Q: What does DFT (r2SCAN) give for HoB6 (Pm-3m)?
A: The nearest neighbours (B–B) is 1.62 Å and the nearest neighbours (Ho–B) is 2.99 Å.

Task: estimate the r2SCAN+rVV10 result for Rb₂CdUTe₄ (P2/m, No. 10).
Answer: magnetisation 0.079 T and spin polarisation at Fermi level 100 %

Task: estimate the DFT (r2SCAN) result for Ca₂MgZn₁₆ (R3m, No. 160).
Answer: interband ε2 (0.5 eV) 159, interband ε2 (0.75 eV) 73, interband ε2 (1 eV) 37, interband ε2 (1.25 eV) 27, interband ε2 (1.5 eV) 31 and interband ε2 (2 eV) 30

Task: estimate the r2SCAN+U result for Ca2VO4 (Pbam).
Answer: magnetic moment 0.14 μB/atom

Task: estimate the DFT (r2SCAN) result for CaCTeO₅ (Pbca, No. 61).
Answer: electrons per atom (filled shells, C 2p) 1.4, band centre from the valence band top (filled shells, C 2p) -6.02 eV, electrons per atom (filled shells, Te 5s) 1.4, band centre from the valence band top (filled shells, Te 5s) -8.01 eV, electrons per atom (filled shells, Te 5p) 1.9 and band centre from the valence band top (filled shells, Te 5p) -4.03 eV

Q: What does DFT (r2SCAN) give for TbCr₄Al₈ (I4/mmm, No. 139)?
A: The formation energy is -0.31 eV/atom.

Task: estimate the DFT (r2SCAN) result for Yb₂LuBiO₆ (P2₁/c, No. 14).
Answer: electrons per atom (filled shells, Yb 5d) 1.1, band centre from the valence band top (filled shells, Yb 5d) -3.53 eV, electrons per atom (filled shells, Yb 4f) 13.1, band centre from the valence band top (filled shells, Yb 4f) -1.80 eV, electrons per atom (filled shells, Lu 5d) 1.2 and band centre from the valence band top (filled shells, Lu 5d) -3.39 eV

Task: estimate the r2SCAN+rVV10 result for CsFeS₂ (Immm, No. 71).
Answer: volume 28.3 Å³/atom
In the lab, it shows a volume of 28.79 Å³/atom (diffraction).

Q: What does r2SCAN+rVV10 give for Y3Bi2As (I4/mmm)?
A: The electrons per atom (filled shells, Y 4d) is 1.9, the electrons per atom (filled shells, Bi 6s) is 1.6, the band centre from the Fermi level (filled shells, Bi 6s) is -10.80 eV, the electrons per atom (filled shells, Bi 6p) is 3.8, the band centre from the Fermi level (filled shells, Bi 6p) is -2.24 eV and the electrons per atom (filled shells, As 4s) is 1.6.

Task: estimate the DFT (r2SCAN) result for FePd₆Ga (P4/mmm, No. 123).
Answer: states at the Fermi level per eV per atom of its element (Fe 3d) 0.45, states at the Fermi level per eV per atom of its element (Pd 4d) 0.64, states at the Fermi level per eV per atom of its element (Ga 4s) 0.13 and states at the Fermi level per eV per atom of its element (Ga 4p) 0.16

Q: What does DFT (r2SCAN) give for Y₂ZrCu₆ (P6/mmm, No. 191)?
A: The volume is 17.1 Å³/atom.

Q: What does r2SCAN+rVV10 give for Y6PdTe5 (C2/m)?
A: The formation energy is -1.47 eV/atom.